We ran PBEsol+SOC on Rb2NaMnH6 in P-3m1, no. 164 and found that its largest spin moment on one atom is 2.067 μB and its largest orbital moment on one atom, in size is 0.031 μB.
We ran mBEEF on VWGe in P4/nmm, no. 129 and found that its volume is 14.9 Å³/atom.
We ran r2SCAN on Cu2ZrS3 in Cc, no. 9 and found that its calculated smallest direct gap is 1.159 eV.
We ran PET-OMAD-S (machine-learned potential) on gamma-Li3PO4 ((010) biaxial strain, ε = +1%) and found that its lowest optical phonon at the zone centre (negative if imaginary) is 84.33 cm⁻¹.
We ran r2SCAN on PtIrGeSi in Pm (-1.5% biaxial strain in the (010) plane) and found that its longest distance from Pt to its first shell of neighbours is 3.018 Å and its strain normal to the (010) plane is 1.446 %.
When titanite-type CaGe2O5 in C2/c, no. 15 is calculated with HSE06, the calculated smallest direct gap is 4.608 eV and the median energy of the optical transitions is 12.07 eV.
When InAl3SbAs3 in P3m1, no. 156 is calculated with HSE06, the calculated band gap is 1.17 eV.
When MnFe5Al6 in P4/mmm, no. 123 (shear strain of +2.25% between the [110] and [001] directions) is calculated with PBEsol+DMFT, the largest lasting moment of a d shell in the paramagnet is 2.106 μB and the largest instantaneous moment of a d shell is 2.639 μB.
When Cs2KRbS6 in Cm, no. 8 is calculated with PBEsol, the static dielectric constant is 7.5.
When FeMnS3 in P21/m, no. 11 is calculated with r2SCAN, the density of states within about 0.2 eV of the Fermi level is 0.510 states/eV per atom, the spin polarisation near the Fermi level is -40.00 % and the largest spin moment on one atom is 2.849 μB.
We ran PBEsol on ScRhSnAl4 in P4/mmm, no. 123 (cell parameters taken from ScRhGaAl4) and found that its bulk modulus is 134 GPa.
When Na4AlGaF10 in C2/m, no. 12 (shear strain of +1.8% between the [100] and [010] directions) is calculated with CAM-B3LYP, the calculated band gap is 11.32 eV.
We ran optB88-vdW on Cs2CdZnF6 in Fm-3m, no. 225 and found that its volume is 16.8 Å³/atom.
When C24H28N2O4 in C2/c, no. 15 (at 2 GPa) is calculated with vdW-DF-cx, the hole mass (harmonic mean over directions) is 2.518 m_e.
We ran HSE06 on Sn3O4 in P21/c, no. 14 ((100) biaxial strain, ε = +1.5%) and found that its calculated band gap is 2.56 eV. Experiment gives Sn3O4 (P21/c) a band gap of 2.61 eV (nanostructure, diffuse reflectance).
We ran MACE-MPA-0 (machine-learned potential) on PbMg5Se6 in C2/m and found that its lowest optical phonon at the zone centre (negative if imaginary) is 62.56 cm⁻¹.
When Pt2ZnSi in P21/m, no. 11 is calculated with LDA (remark: doubtful: it includes the strain energy of another functional's geometry), the formation energy is -0.54 eV/atom.
We ran LDA on a sheet of OsReO6 and found that its density of states within about 0.2 eV of the Fermi level is 0.442 states/eV per atom, its spin polarisation near the Fermi level is 0.39 % and its largest spin moment on one atom is 0.486 μB.
When ordered Sn0.75Ge0.25Te in Cmmm, no. 65 is calculated with PET-OMat-S (machine-learned potential), the energy relative to the P2/c order is 2.565 meV/atom.
We ran PBEsol on TiHfCN in R3m and found that its formation energy is -1.48 eV/atom.
When Cs2In3I2Br3 in C2/m, no. 12 is calculated with PBEsol, the electron effective mass is 0.77 m_e.
We ran r2SCAN+rVV10 on Ni2RuAl4 in R3m, no. 160 and found that its formation energy is -0.19 eV/atom.
When Ca2TeF2 in P-3m1, no. 164 is calculated with r2SCAN+SOC, the calculated smallest direct gap is 1.654 eV.
We ran r2SCAN on Y4Ag2InGa in R-3m, no. 166 and found that its volume is 24.4 Å³/atom.